DFT results

crystal, space group, case, theory, remark, average volume per atom [A^3/atom], measured
Pd3Cd2, I4/mmm, -, PET-OMat-S (machine-learned potential), -, 17.1, -
PdIn2, I4/mcm, -, DFT-PBEsol, -, 20.0, -
cubic CdTe, -, -2% isotropic strain within the (111) plane, CHGNet 0.3.0+D3(BJ) (machine-learned potential), -, 34.5, unstrained CdTe (F-43m): volume = 34.01 Å³/atom (diffraction)
CsKRb2Mg4Sb4, I4mm, -, AM05, -, 34.2, -
IrN2, P21/c, uniaxially strained by -2.4% along [010], SevenNet-l3i5 (machine-learned potential), -, 9.3, -
BaTiP2, R-3m, -, DFT-PBEsol, -, 21.7, -
CrMn2Ni, P4/mmm, uniaxially strained by +0.75% along [100], MEAM (force field), -, 12.0, -
InSn, P4/mmm, at a pressure of 3 GPa, MACE-MPA-0 (machine-learned potential), doubtful: it relaxed to a cell whose proportions differ from the given one's by over 8%, 25.7, -
AgSbSe, C2/m, -, DFT-r2SCAN, -, 26.2, -
Ti3S2Se4, P3m1, -, rVV10, -, 21.6, -
AlHCl, I4/mmm, -, DFT (LDA), -, 19.8, -
GaAl2P2Sb, I-4m2, at a pressure of 3 GPa, DFT-r2SCAN, -, 22.3, -
Sb2Se2Te, R3m, -, PBEsol+D3(BJ), -, 26.3, volume = 28.79 Å³/atom (diffraction)
Mo2Co3Pt, P-6m2, -, DFT-r2SCAN, -, 13.3, -
Ga3Al2BN6, P3m1, -, DFT (LDA), -, 10.2, -
Ca3Ag2, Immm, -, DFT-PBEsol, -, 28.0, -